First-principles data

1. orthorhombic BeGeCTe (No. 24), (010) in-plane biaxial strain of +1.5%: PBEsol average DOS within approximately ±0.2 eV of the Fermi level 0.187 states/eV per atom, strain energy E_s 2.395 meV atom⁻¹, mean in-plane stress σ_∥ (positive = tensile) 1.649 GPa
2. cubic Cu2Ni (No. 225): MACE-MPA-0 (machine-learned potential) (remark: without LO-TO splitting) highest Γ-point phonon frequency 237 cm⁻¹
3. monoclinic Ru5Nb2Ti3 (No. 10), +0.8% axial strain in the [100] direction: PBEsol average DOS within approximately ±0.2 eV of the Fermi level 0.683 states/eV per atom, strain energy E_s 0.640 meV atom⁻¹, uniaxial stress (tension positive) 2.073 GPa
4. orthorhombic ZnCdSSe (No. 25): GW (G0W0 from PBE) computed energy gap 1.62 eV; vs experiment: Cd0.5Zn0.5S0.5Se0.5 (wurtzite, P63mc): band gap 2.43 eV (film, 300 K, optical transmission)
5. orthorhombic VSi4C5 (No. 44): MACE-MPA-0 (machine-learned potential) frequency of the lowest Γ-point optical mode (negative values denote imaginary frequencies) 161.3 cm⁻¹
6. trigonal Zn5CdS3Se3 (No. 156): PBE V/N 22.7 Å³/atom
7. orthorhombic VTaN2 (No. 25): MACE-MPA-0 (machine-learned potential) V/N 9.9 Å³/atom
8. PbS (Fm-3m), on the lattice of PbSe: PBE shear modulus (VRH average) 24.69 GPa, Hill Young's modulus E_H 59.44 GPa, elastic constant C11 75.63 GPa, elastic constant C12 12.32 GPa, elastic constant C44 20.89 GPa; vs experiment: unstrained PbS (Fm-3m): shear modulus 31.9 GPa (295 K, Voigt-Reuss-Hill average of measured elastic constants), C11 124 GPa, C44 25 GPa (single crystal); unstrained PbS (cubic, Fm-3m): Young's modulus 84 GPa (polycrystal, 293 K, isotropic average from single-crystal data); unstrained PbS (galena, Fm-3m): C12 29.8 GPa (single crystal, 298 K)
9. MnS (R-3m), -0.8% uniaxial strain along [0001]: PBE+rVV10L+U V/N 17.8 Å³/atom; vs experiment: unstrained MnS (F-43m): volume 21.95 Å³/atom (diffraction)
10. 4H-SiC (P63mc), -2.4% biaxial strain in the (0001) plane: GW (G0W0 from PBEsol) computed minimum direct energy gap 4.182 eV; vs experiment: unstrained SiC (3C, F-43m): smallest direct gap 5.8 eV (X5v-X1c critical point transition, assigned with band calculation, reflectivity)
11. GaAlN2 (P3m1), P3m1 order with 33% unlike pairs: PBE ΔH_f -0.93 eV/atom
12. hexagonal Ti3C2Ge (No. 194): PBEsol average DOS within approximately ±0.4 eV of the Fermi level 0.305 states/eV per atom